DFT results

1. GaNi2Ge2 [Pmmn, No. 59], (100) face, t_film = 6.0 Å: HISS+SOC mean density of states in a window of roughly ±0.2 eV centred on EF 0.307 states/eV per atom
2. GaCu2LaGe [P4/nmm, No. 129], (100) face, t_film = 6.3 Å: r2SCAN+SOC (remark: doubtful) mean density of states in a window of roughly ±0.2 eV centred on EF 0.571 states/eV per atom
3. LaCo2P2 [P4/nmm]: hybrid DFT (HSE06) mean density of states in a window of roughly ±0.2 eV centred on EF 0.335 states/eV per atom, spin polarization near the Fermi level -8.90 %, maximum local spin moment 1.331 μ_B; vs lab value: LaCo2P2 (tetragonal ThCr2Si2-type, I4/mmm): ordered moment 0.44 μB (for Co, neutron powder diffraction)
4. Pt4Pd4Zn [I4/mmm], (100) surface, 8.2 Å film: DFT (r2SCAN) mean density of states in a window of roughly ±0.2 eV centred on EF 1.255 states/eV per atom
5. ZrHf3C2N2 [R3m, No. 160], (11-20) face, t_film = 6.5 Å: hybrid DFT (HSE06) mean density of states in a window of roughly ±0.2 eV centred on EF 0.382 states/eV per atom
6. MoTiSi [P-62m, No. 189], (10-10) face, t_film = 17.8 Å: DFT (r2SCAN) mean density of states in a window of roughly ±0.2 eV centred on EF 0.736 states/eV per atom
7. Pd2Al, (001) film, about 15 Å thick, with Ag for the outermost Pd: DFT (LDA) (remark: doubtful) mean density of states in a window of roughly ±0.2 eV centred on EF 0.364 states/eV per atom
8. Fe2Co [P-3m1], (10-10) surface, 6.9 Å film: hybrid DFT (HSE06) mean density of states in a window of roughly ±0.2 eV centred on EF 0.270 states/eV per atom, spin polarization near the Fermi level -13.49 %, maximum local spin moment 3.282 μ_B
9. V9W [P21/m], (100) surface, 14.0 Å film: hybrid DFT (HSE06) mean density of states in a window of roughly ±0.2 eV centred on EF 0.921 states/eV per atom
10. Zn6AgPd2 [P-62m, No. 189]: vdW-DF-C09 mean density of states in a window of roughly ±0.2 eV centred on EF 0.286 states/eV per atom
11. Ni3Rh [I4/mmm, No. 139], (100) face, t_film = 5.3 Å: HSEsol (remark: doubtful: the cells may be in different spin or electronic states, so their differences needn't come from the stated change) mean density of states in a window of roughly ±0.2 eV centred on EF 0.224 states/eV per atom, spin polarization near the Fermi level -4.67 %, maximum local spin moment 1.101 μ_B
12. Al3FeLa3Si2 [P-62m, No. 189], (10-10) face, t_film = 12.2 Å: DFT-PBEsol mean density of states in a window of roughly ±0.2 eV centred on EF 0.438 states/eV per atom